DFT results

We ran DFT (r2SCAN) on Al3As2Sb (P6_3mc, #186) and found that its cell volume per atom is 25.0 Å3/atom.
When Mg2Zn3S4Se (Imm2) is calculated with DFT (r2SCAN), the cell volume per atom is 21.4 Å3/atom.
Experimentally, Ti2Ga (P63/mmc) has a volume of 16.15 Å³/atom (diffraction). We ran DFT (PBEsol) on Ti2Ga intermetallic (Cmcm, #63) and found that its cell volume per atom is 15.7 Å3/atom.
We ran r2SCAN+SOC on HfZn3Ga3 intermetallic (R-3m, #166) and found that its cell volume per atom is 17.7 Å3/atom.
When Sc2CSe (R3m, #160) is calculated with hybrid DFT (HSE06), the cell volume per atom is 21.2 Å3/atom.
We ran DFT (r2SCAN) on Pd8CuAuIn6 intermetallic (I4/mmm, #139) and found that its cell volume per atom is 16.8 Å3/atom.
We ran DFT (PBEsol) on yttrium copper phosphide (YCu3P2) (C2/m, #12) and found that its cell volume per atom is 14.4 Å3/atom.
We ran DFT (r2SCAN) on HfWSi2C4 (P3m1, #156) and found that its cell volume per atom is 12.3 Å3/atom.
We ran BEEF-vdW on Nb3VMo2Al2 intermetallic (C2, #5) and found that its cell volume per atom is 16.2 Å3/atom.
We ran DFT (r2SCAN) on ordered YSc3Sb3.5As0.5 (Imm2, #44) and found that its cell volume per atom is 26.0 Å3/atom.
We ran hybrid DFT (HSE06) on W2IrRh5 intermetallic (Amm2, #38) and found that its cell volume per atom is 13.9 Å3/atom.
When TiCoNiCu (P4mm) is calculated with PET-OMat-S (machine-learned potential), the cell volume per atom is 12.2 Å3/atom.
When VB (Cmcm) is measured, the volume is 9.16 Å³/atom (295 K, diffraction). We ran DFT (PBEsol) on vanadium boride (VB) (Pnma, #62) and found that its cell volume per atom is 8.9 Å3/atom.
We ran hybrid DFT (HSE06) on scandium sulfide (Sc2S3) (Fddd, #70) and found that its cell volume per atom is 21.3 Å3/atom.
When LaAlSiO5 (C2/c, #15) is calculated with SevenNet-l3i5+D3(BJ) (machine-learned potential), the cell volume per atom is 11.5 Å3/atom.
When Ti12Hf3In intermetallic (Imm2, #44) is calculated with PET-OMat-S (machine-learned potential), the cell volume per atom is 18.6 Å3/atom.